With r2SCAN+rVV10, we obtain for AgBa6Sb2I3 in No. 12 an average volume per atom of 43.5 A^3/atom.
With r2SCAN, we obtain for ZnGe2F6 in No. 15 an average volume per atom of 14.8 A^3/atom.
Calculations on Ba2Sr2Sb2S in I4/mmm with r2SCAN+rVV10 yield an average volume per atom of 38.7 A^3/atom.
With r2SCAN, we obtain for Cd2P3I in No. 15 an average volume per atom of 24.2 A^3/atom. Measurements on Cd2P3I (Cc) find a volume of 23.74 Å³/atom (diffraction).
With r2SCAN, we obtain for GaRu2Sc2 in No. 71 an average volume per atom of 17.5 A^3/atom.
Calculations on Sr2Pt4Sn3Sb in P-4m2 with r2SCAN yield an average volume per atom of 23.3 A^3/atom.
Calculations on SnAu6Ag5 in No. 71 with r2SCAN yield an average volume per atom of 17.9 A^3/atom.
Calculations on SrAgIn4 in Cmcm with r2SCAN yield an average volume per atom of 25.9 A^3/atom.